DFT results

| Compound | Symmetry | Functional | Cell volume per atom [A^3/atom] | expt. |
|---|---|---|---|---|
| MgGa2SiN4 | Pmn2_1 | GGA-PBEsol | 11.0 | - |
| eta-Hf3N2 | - | r²SCAN | 13.8 | - |
| TiTaC | C2/m | r²SCAN | 13.4 | - |
| Li2CuW2O8 | P-1 | r²SCAN+U | 10.7 | volume 10.64 Å³/atom (diffraction) |
| Sc6As2S | C2/m | r²SCAN+rVV10 | 20.1 | - |
| Ag4TeSe | P2_1 | r²SCAN | 23.2 | - |
| Zr2Zn | I4/mmm | r²SCAN+rVV10 | 20.2 | - |
| Zr2Tc3Si4 | C2/c | r²SCAN | 15.1 | - |
| GdPtIn2 | Cmcm | r²SCAN | 22.3 | - |
| wurtzite CdSe | P63mc | r²SCAN+rVV10 | 28.4 | volume 28.05 Å³/atom (diffraction) |
| Cs2SeS | Imm2 | r²SCAN | 46.1 | - |
| La3Rh4Si4 | Immm | r²SCAN | 19.6 | - |